Simulation summary

Calculations on SrTiO3 in Amm2 with LDA (remark: doubtful) yield a theoretical energy gap of 1.8 eV. As measured, SrTiO3 (Pm-3m) has a band gap of 3.2 eV (bulk). Calculations on PdAuAg2 in Pmm2 with PBEsol (remark: doubtful: the k-mesh, or the interpolation on it, may be too coarse) yield a DOS within ~0.2 eV of EF of 0.317 states/eV per atom and a mean magnitude of the group velocity on the Fermi surface of 8.980 10⁵ m/s. With PBEsol, we obtain for Ge6SSe3Te2 in Cm a Debye temperature derived from elastic moduli of 271.4 K. Calculations on Co3NiSi8 in C2/m (-1% biaxial strain in the (001) plane) with PBEsol yield an average volume per atom of 12 Å³ per atom. Calculations on In2AlGaAs4 in P3m1 with PET-OMAD-S (machine-learned potential) yield an average volume per atom of 25 Å³ per atom. With PW91, we obtain for Li5Cl4Br in I4/mmm (at 16 GPa) an average volume per atom of 13 Å³ per atom. Calculations on CsBr in Pm-3m (on the lattice of CsI) with PBE yield a theoretical energy gap of 3.7 eV. In the lab, unstrained CsBr (CsCl type, Pm-3m) shows a band gap of 7.3 eV (mostly low-temperature values). With SevenNet-l3i5 (machine-learned potential), we obtain for Sr2PbTiO6 in P4mm a Debye temperature derived from elastic moduli of 302.2 K. Calculations on TaNbSe5 in Amm2 with PBEsol yield an average volume per atom of 28 Å³ per atom. Calculations on Mg2SSe in P3m1 with PBE yield a theoretical direct band gap of 2.757 eV. With MACE-MPA-0 (machine-learned potential), we obtain for NaH2PO3Te in Cm (remark: doubtful: it relaxed to a cell whose proportions differ from the given one's by over 8%) an incompressibility of 19 GPa. With PBEsol, we obtain for Zn3SeTe2 in I-4m2 (+2.4% uniaxial strain along [001]) an average electron effective mass of 0.08 m₀. Calculations on Ca4SbB3O10 in Cm with PBE+D4 (remark: doubtful: it includes the strain energy of another functional's geometry) yield a formation energy of -2.7 eV per atom. Calculations on a two-dimensional structure of B2PN (-3% biaxial strain in its plane) with r2SCAN yield an ionisation energy of 4.6 eV. With LAK, we obtain for Ta in Im-3m a DOS within ~0.2 eV of EF of 1.248 states/eV per atom and a mean magnitude of the group velocity on the Fermi surface of 5.839 10⁵ m/s. With r2SCAN, we obtain for LaScO3 in C2/m a lattice constant a of 13.57 Å, a length of lattice vector b of 3.892 Å, a unit cell dimension c of 6.189 Å, a volumetric mass density of 4.723 g/cm3, an average nearest-neighbor distance ⟨dNN⟩ of 2.111 Å and a lattice angle β of the conventional cell of 94.06 deg. Measurements on LaScO3 (perovskite, Pnma) find a density of 5.786 g/cm³ (from unit-cell volume). Calculations on ZrSi2O6 in C2 with PBE yield a theoretical direct band gap of 5.384 eV. With r2SCAN, we obtain for Mg5S4Se in Imm2 a mh* (harmonic average over directions) of 0.843 m₀. Calculations on Co4GeSi3 in R3 (at 7.5 GPa) with GFN1-xTB (tight binding) yield an average volume per atom of 11 Å³ per atom. Calculations on Cs2Se in P63/mmc (at 0.5 GPa) with GW (G₀W₀@PBEsol) yield a theoretical direct band gap of 3.296 eV. With PBE, we obtain for WGa2 in P63/mmc a DOS within ~0.4 eV of EF of 0.646 states/eV per atom. Calculations on BaCaZr2O6 in Fm-3m with PBEsol yield a Poisson's ratio νH in the Hill approximation of 0.262, a polycrystalline P-wave velocity of 7.382 km/s, an aggregate shear-wave velocity VS of 4.195 km/s and a Debye temperature derived from elastic moduli of 573.0 K. With PBEsol, we obtain for Ga2AlAs3 in Imm2 (+1% biaxial strain in the (001) plane) an E_strain of 1.455 meV atom⁻¹ and a mean in-plane stress (negative in compression) of 1.080 GPa. With rSCAN, we obtain for Hf2CuZnSi4 in P-4m2 a DOS within ~0.2 eV of EF of 0.136 states/eV per atom. With SCAN, we obtain for TaTi2Se6 in C2/m a DOS within ~0.2 eV of EF of 0.407 states/eV per atom. Calculations on Lu9V10Ge10 in Immm with PBE yield a maximum atom-resolved spin moment of 0.000 Bohr magnetons. Calculations on B2 IrAl with PBEsol (remark: without LO-TO splitting) yield an ω_max(Γ) of 294 1/cm. With PBE, we obtain for LaMn2Ge2 in I4/mmm (+2.25% shear strain between [001] and [100]) a magnetization M of 0.8 μB/atom. When unstrained LaMn2Ge2 (ThCr2Si2 type, I4/mmm) is measured, the saturation moment per atom is 0.6 μB (powder, 4.2 K, at 20 kOe, Faraday method). With r2SCAN, we obtain for Cs2SnAs2 in Ibam an average electron effective mass of 0.22 m₀. Calculations on WVN2 in P3m1 with MACE-MPA-0 (machine-learned potential) yield an incompressibility of 219 GPa. Calculations on VCoSi in F-43m (+2% biaxial strain in the (001) plane) with LDA yield an average volume per atom of 13 Å³ per atom. In experiments on unstrained VCoSi (Pnma), the volume is 12.23 Å³/atom (293 K, diffraction). With PBE, we obtain for Ba2TiSnO6 in Pmm2 a formation energy of -2.6 eV per atom.